{"formula": "As1 Ga1 In2 Sb2", "sg": "P3m1", "case": "(112̄0) slab, t_film = 9.0 Å", "xc": "PET-MAD-S 1.6 (machine-learned potential)", "E_surf [J m-2]": 0.5}
{"formula": "O1-lithium titanium disulfide", "case": "neutral Li-on-Ti antisite defect (Li_Ti), 36-site supercell", "xc": "RPBE", "density of states within about 0.4 eV of the Fermi energy [states/eV per atom]": 0.369}
{"formula": "ordered HgS₀.₅Se₀.₅", "sg": "P3m1", "case": "(112̄0) slab, t_film = 8.5 Å", "xc": "HSEsol", "electron affinity (EA) [eV]": 4.5}
{"formula": "ordered BiSbSe₁.₅Te₁.₅", "sg": "P1̄", "xc": "GGA-PBEsol", "unit cell dimension a [Å]": 4.196, "cell length b [Å]": 7.244, "cell length c [Å]": 10.22}
{"formula": "CsRbO", "sg": "I-4m2", "case": "neutral O vacancy, under -0.5% of biaxial strain in the (001) plane, 24-atom cell", "xc": "GGA-PBEsol", "theoretical maximum bandgap in the neighbourhood of the Fermi energy [eV]": 0.875, "theoretical gap between the highest occupied and lowest unoccupied levels [eV]": 0.216}
{"formula": "indium disilicate", "sg": "C2/m", "case": "(110) slab, t_film = 10.5 Å", "xc": "GGA-PBE", "ionization potential (IP) [eV]": 7.2}
{"formula": "Li2CaSiO4", "sg": "I-42m", "case": "neutral Ca-on-Li antisite, 32-atom cell, from the pure elements", "xc": "DFT-LDA", "remark": "doubtful: it includes the strain energy of another functional's geometry", "energy of formation [eV]": 2.7}
{"formula": "full-Heusler TaRu₂Al", "xc": "GGA-PBEsol", "unit cell dimension a [Å]": 6.121, "ρ [g cm⁻³]": 11.88, "avg. NN distance rNN [Å]": 2.651, "minimum distance between any two atoms [Å]": 2.651, "experiment": "a = 6.13 Å (powder X-ray diffraction)"}
{"formula": "Co1 Fe5", "sg": "Cmmm", "case": "(010) slab, t_film = 6.0 Å", "xc": "r²SCAN", "total magnetic moment per atom [μ_B/atom]": 2.6}
{"formula": "Mo1 S1 Se1", "sg": "P3̄m1", "case": "isolated sheet, 3-layer-thick film", "xc": "PET-MAD-S 1.6+D3(BJ) (machine-learned potential)", "cleavage energy Ecl [J m-2]": 0.5}
{"formula": "Pt2SSe3", "sg": "Pm", "case": "In substituting for Pt (next to 2 S and 4 Se), 25% In", "xc": "r²SCAN+rVV10", "density of states within about 0.4 eV of the Fermi energy [states/eV per atom]": 0.239}
{"formula": "ordered PtGe₀.₅Si₀.₅", "case": "film with its surfaces parallel to the (010) planes, film thickness ~12 Å, plane indexed on the ordered lattice, Pd replacing the outermost Ge atoms", "xc": "GGA-PBEsol", "density of states within about 0.2 eV of the Fermi energy [states/eV per atom]": 0.321}
{"formula": "rhombohedral graphite (carbon)", "case": "substitutional N atom (N_C), x_N = 2%", "xc": "DFT-LDA", "theoretical gap between the highest occupied and lowest unoccupied levels [eV]": 0.000}
{"formula": "Al1 N5 Sc3 Y1", "sg": "R3m", "xc": "GGA-PBE", "unit cell dimension a [Å]": 3.202, "cell length c [Å]": 39.03}
{"formula": "lithium hydrosulfide", "sg": "Ama2", "case": "Zn-for-Li substitution (Zn_Li), site fraction 1/16", "xc": "r²SCAN+rVV10", "remark": "doubtful: it includes the strain energy of another functional's geometry", "substitution energy [eV]": 3.6}
{"formula": "lithium sodium carbonate", "sg": "C2/m", "xc": "GGA-PBEsol", "average nearest-neighbor distance around Na (CN = 6) [Å]": 2.334, "average nearest-neighbor distance around Li (CN = 6) [Å]": 2.357}